First-principles data

crystal & space group & case & method & result & experiment \\
\hline
1T-GeS2 & P-3m1 & - & optB86b-vdW & average volume per atom 20 Å³ per atom & GeS2 (I-42d): volume = 22.88 Å³/atom (diffraction) \\
NaLi$_2$SF & P3m1, no. 156 & - & r²SCAN+rVV10 & magnetization M 0.0 μB per atom & - \\
CsKIn$_2$Sb$_2$Te$_2$ & P$\bar{1}$, no. 2 & - & r²SCAN+rVV10 & computed smallest direct band-gap energy E$_g$,dir 0.99 eV & - \\
Ta$_5$W$_2$C$_5$ & P4/nmm, no. 129 & - & r2SCAN & average volume per atom 12 Å³ per atom & - \\
Sn$_7$Ge$_3$O$_{20}$ & Cmmm, no. 65 & - & HSE06 & computed band gap E$_g$ 2.9 eV & - \\
GdLuO3 & Pnma & (001) surface & r2SCAN & surface energy γ 1.3 J m⁻² & - \\
CsGaSb4Si2Se12 & Cc & - & r²SCAN+rVV10 & mass per unit volume 4.79 g/cm³; formation energy ΔE$_{cp}$ relative to the most competing phases 24 meV per atom; cohesive energy per atom 3.36 eV atom⁻¹ & - \\
CsKLa$_2$Mg$_8$Al$_8$N$_{16}$ & I4/m, no. 87 & no spin & r2SCAN & heat of formation -1.2 eV atom⁻¹ & - \\
Ti$_3$Si$_2$N$_6$ & R$\bar{3}$m, no. 166 & no spin & r2SCAN & mass per unit volume 4.24 g/cm³; cohesive energy per atom 6.27 eV atom⁻¹; DOS(E$_F$) 0.231 per eV per atom & - \\
InGaAs$_2$ & Pca2$_1$, no. 29 & - & HSE06 & computed smallest direct band-gap energy E$_g$,dir 0.86 eV; computed electronic band gap E$_g$ with SOC included 0.75 eV & Ga0.5In0.5As (alloy, F-43m): band gap = 0.81 eV, band gap = 0.75 eV \\
Na2HfTe3 & C2/c & - & r²SCAN+rVV10 & shear modulus G 20 GPa; Young's modulus of elasticity 51 GPa & - \\
NbIn & P4/nmm, no. 129 & - & r²SCAN+rVV10 & heat of formation 0.1 eV atom⁻¹ & - \\
AlZrTe$_2$ & P$\bar{3}$m1, no. 164 & - & r2SCAN & magnetization M 0.0 μB per atom & - \\
(100)-oriented Pr$_3$Ta$_3$N$_8$ surface & P2$_1$/c, no. 14 & - & r2SCAN & surface energy γ 1.4 J m⁻² & - \\
Ru$_3$IrTe$_8$ & Pnma, no. 62 & - & r2SCAN & shear modulus G 69 GPa; Young's modulus of elasticity 170 GPa & - \\
LiRh8CuIn10 & P4/m & (210) surface & r²SCAN+rVV10 & surface energy γ 1.3 J m⁻² & - \\
(01$\bar{1}$2)-oriented La$_8$SiTe$_4$S$_3$ surface & R$\bar{3}$m, no. 166 & - & r²SCAN+rVV10 & surface energy γ 0.7 J m⁻² & - \\
Ca$_3$SnTe$_4$ & I4/mmm, no. 139 & - & r²SCAN+rVV10 & average volume per atom 32 Å³ per atom & - \\
Ba2Sr4Al3Sb3O18 & P-3m1 & - & r2SCAN & magnetization M 0.0 μB per atom & - \\
Hf2Zr5B4N4 & P63/mmc & - & r2SCAN & average volume per atom 12 Å³ per atom & - \\
Li$_2$ZnMo$_2$O$_8$ & R3, no. 146 & - & r²SCAN+U & computed band gap E$_g$ 4.5 eV & - \\
YMgSiO$_4$F & C2/c, no. 15 & - & r2SCAN & heat of formation -3.5 eV atom⁻¹ & - \\
zinc-blende GaP & F-43m & - & r²SCAN+rVV10 & heat of formation -0.5 eV atom⁻¹ & formation enthalpy = -103.8 kJ/mol (from red phosphorus) \\
CaGe$_2$As$_2$ & R$\bar{3}$m, no. 166 & - & HSE06 & computed band gap E$_g$ 0.0 eV & - \\